Formula & Symmetry & Case & Functional & Theoretical smallest direct gap [eV] & measured \\
\hline
GaInAsSb & Pmm2 & +6.75% shear strain between [100] and [010] & r²SCANh & 0.405 & - \\
monoclinic ordered Hf$_{0.4}$Zr$_{0.6}$O$_{2}$ & C2/m, #12 & - & DFT (PBEsol) & 3.486 & - \\
aluminum chloride (AlCl3) & C2/m & +0.5% uniaxial strain along [010] & DFT-LDA & 4.962 & - \\
W2MoS5Se & - & sheet, +0.5% uniaxial strain along a shortest lattice vector & HSE06@PBE & 2.262 & - \\
cubic perovskite lead metastannate & - & - & GW (G₀W₀@LDA) & 4.150 & PbSnO3 (Fd-3m): band gap 2.8 eV (powder, UV-vis diffuse reflectance) \\
scrutinyite-type tin dioxide & - & - & HSE06@PBE & 2.609 & SnO2 (Pbcn): band gap 3.74 eV (film, optical transmission) \\
zinc-blende boron phosphide & F$\bar{4}$3m, #216 & - & GW (G₀W₀@PBE) & 4.358 & BP (F-43m): smallest direct gap 4.25 eV (film, photo- and electroreflectance) \\
orthorhombic ordered PbS$_{0.5}$Se$_{0.25}$Te$_{0.25}$ & Cmmm, #65 & uniaxial ε_[010] = +2%, ε$_{⊥}$ = 0 & DFT (PBE) & 0.157 & - \\